Computed values

rock-salt calcium telluride (110) surface (space group Fm3̄m, No. 225), 4.5 Å film by hybrid DFT (HSE06) => conduction band minimum below the vacuum level 2.26 eV [experimental value: CaTe (Fm-3m): electron affinity 3.53 eV (temperature dependence of conductivity and thermionic emission)]
ordered Si₀.₅Ge₀.₅ (101̄0) surface (space group R3̄m, No. 166), 6.9 Å film, hydrogen-capped by DFT (PBE) => conduction band minimum below the vacuum level 3.42 eV
Rh2O3(II)-type aluminium oxide (100) surface, 3.5 Å film by DFT (r2SCAN) => conduction band minimum below the vacuum level 2.77 eV [experimental value: Al2O3 (amorphous): electron affinity 3 eV]
ordered Ge₀.₈Si₀.₂ (001) surface (space group C2/m, No. 12), 16.5 Å film, hydrogen-capped by DFT (PBE) => conduction band minimum below the vacuum level 3.77 eV
antimony tritelluride (space group Pnma, No. 62), freestanding sheet, 2 layers by HSE06@PBE => conduction band minimum below the vacuum level 3.90 eV
ordered Sc₀.₇₅Al₀.₂₅N (100) surface (space group I4/mmm, No. 139), 11.0 Å film by DFT (r2SCAN) => conduction band minimum below the vacuum level 2.91 eV
BiSb₃Se₂Te₄ (space group Cm, No. 8), freestanding sheet, 1 layer by HSE06@PBE => conduction band minimum below the vacuum level 4.05 eV
K4ZnP2 (space group R-3m), (11-20) surface, 14.2 Å film by PBE+D3 => conduction band minimum below the vacuum level 2.35 eV